{"formula": "tetragonal magnesium hafnate (MgHfO3)", "sg": "No. 99", "xc": "GW (G0W0 from PBE)", "calculated bandgap energy [eV]": 3.38}
{"formula": "Sc2InAl2N5", "sg": "C2/m", "xc": "rev-vdW-DF2", "enthalpy of formation [eV atom⁻¹]": -1.31}
{"formula": "hexagonal tungsten disulfide (WS2)", "sg": "No. 194", "case": "(0001)-plane biaxial strain: -1.2%", "xc": "MACE-MPA-0+D3(BJ) (machine-learned potential)", "energy relative to the unstrained structure [meV atom⁻¹]": 5.384, "average in-plane stress (tensile positive) [GPa]": -4.139}
{"formula": "trigonal CoCuIn3", "sg": "No. 156", "case": "(11-20)-plane biaxial strain: +2%", "xc": "revPBE", "D(E) averaged from about 0.2 eV below to about 0.2 eV above E_F [states/eV per atom]": 0.417}
{"formula": "In3GaAs4", "sg": "P-43m", "xc": "mBJ", "calculated lowest direct band-gap energy E_dir [eV]": 0.464, "experiment": "In3GaAs4 (alloy, F-43m): band gap = 0.57 eV (13 K, photoluminescence)"}
{"formula": "rhombohedral CuZnSn2O6", "sg": "No. 146", "case": "under 16 GPa pressure", "xc": "DFT (PBE)", "calculated bandgap energy [eV]": 0.00}
{"formula": "tetragonal TaRhCo2", "sg": "No. 123", "xc": "DFT (PBEsol)", "enthalpy of formation [eV atom⁻¹]": -0.37}
{"formula": "MnI2O6", "sg": "P21", "xc": "r2SCAN meta-GGA", "magnetization M [μB/atom]": 0.00}
{"formula": "tetragonal HfRuPtSi2", "sg": "No. 119", "xc": "MS2", "calculated bandgap energy [eV]": 0.00}
{"formula": "Co2NiSi6", "sg": "I4/mmm", "case": "+1.2% biaxial strain in the (001) plane", "xc": "DFT (PBE)", "lattice parameter a [Å]": 3.844, "cell length c [Å]": 15.91, "volumetric mass density [g/cm3]": 4.874, "⟨d_NN⟩ [Å]": 2.322, "shortest Ni nearest-neighbour distance [Å]": 2.352, "longest Ni bond length in the first coordination shell [Å]": 2.352}
{"formula": "monoclinic Ru2PtNi", "sg": "No. 10", "case": "under 3 GPa pressure", "xc": "optB88-vdW", "mean atomic volume [Å³/atom]": 13.6}
{"formula": "tetragonal TaTiCN", "sg": "No. 123", "case": "+5.4% [001]/[100] shear strain", "xc": "DFT (PBEsol)", "D(E) averaged from about 0.2 eV below to about 0.2 eV above E_F [states/eV per atom]": 0.337, "mean Fermi speed [10⁵ m/s]": 8.016, "energy relative to the unstrained structure [meV atom⁻¹]": 15.41, "tangential stress [GPa]": 9.139}
{"formula": "trigonal ordered W0.75Mo0.25SSe", "sg": "No. 156", "case": "(0001)-plane biaxial strain: -2%", "xc": "GLLB-SC", "calculated lowest direct band-gap energy E_dir [eV]": 1.674}
{"formula": "orthorhombic ordered Ge0.5Si0.5O2", "sg": "No. 65", "case": "+1.5% [010]/[100] shear strain", "xc": "DFT (PBEsol)", "calculated lowest direct band-gap energy E_dir [eV]": 2.668}
{"formula": "tetragonal cobalt(II) oxide (CoO)", "sg": "No. 131", "case": "in the PdO lattice", "xc": "DFT (PBEsol)", "⟨d_NN⟩ [Å]": 2.021, "average nearest-neighbor distance at the 4-coordinate Co site [Å]": 2.021}
{"formula": "orthorhombic ordered Ta0.5Nb0.5MoAl6", "sg": "No. 47", "case": "ε_[100] = -1.2%, uniaxial", "xc": "DFT (PBEsol)", "mean atomic volume [Å³/atom]": 15.2}
{"formula": "rhombohedral Bi2RuFeO6", "sg": "No. 146", "case": "ε_[0001] = +0.8%, uniaxial", "xc": "r2SCAN meta-GGA", "lattice parameter a [Å]": 5.616, "cell length c [Å]": 13.82, "volumetric mass density [g/cm3]": 8.850, "⟨d_NN⟩ [Å]": 2.078, "shortest Fe nearest-neighbour distance [Å]": 1.974, "longest Fe bond length in the first coordination shell [Å]": 2.127}
{"formula": "Ba3Mg2CdB3O9F3", "sg": "R3", "xc": "DFT (PBE)", "volumetric mass density [g/cm3]": 4.412, "⟨d_NN⟩ [Å]": 1.770, "lattice parameter a [Å]": 9.064, "cell length c [Å]": 12.80, "average nearest-neighbor distance at the 3-coordinate Cd site [Å]": 2.175}
{"formula": "trigonal ordered WSe1.5Te0.5", "sg": "No. 164", "xc": "rev-vdW-DF2", "electron effective mass [mₑ]": 0.59}
{"formula": "rhombohedral RuBiO3", "sg": "No. 148", "xc": "optB88-vdW", "largest single-site spin moment (m_max) [μB]": 0.804}
{"formula": "tetragonal Cd7Pb", "sg": "No. 123", "xc": "r2SCAN meta-GGA", "D(E) averaged from about 0.2 eV below to about 0.2 eV above E_F [states/eV per atom]": 0.365}
{"formula": "tetragonal Ce3ZrO8", "sg": "No. 123", "xc": "r2SCAN meta-GGA", "lattice parameter a [Å]": 3.777, "cell length c [Å]": 10.74, "volumetric mass density [g/cm3]": 6.935, "⟨d_NN⟩ [Å]": 2.304}
{"formula": "rhombohedral ordered Al0.25Ga0.75Sb0.25P0.75", "sg": "No. 160", "xc": "DFT-LDA", "calculated bandgap energy [eV]": 0.41}
{"formula": "zirconium thallium carbide MAX phase", "case": "+3% biaxial strain in (11-20), no Poisson relaxation", "xc": "PET-OMAD-S (machine-learned potential)", "energy relative to the unstrained structure [meV atom⁻¹]": 25.37, "average in-plane stress (tensile positive) [GPa]": 7.026}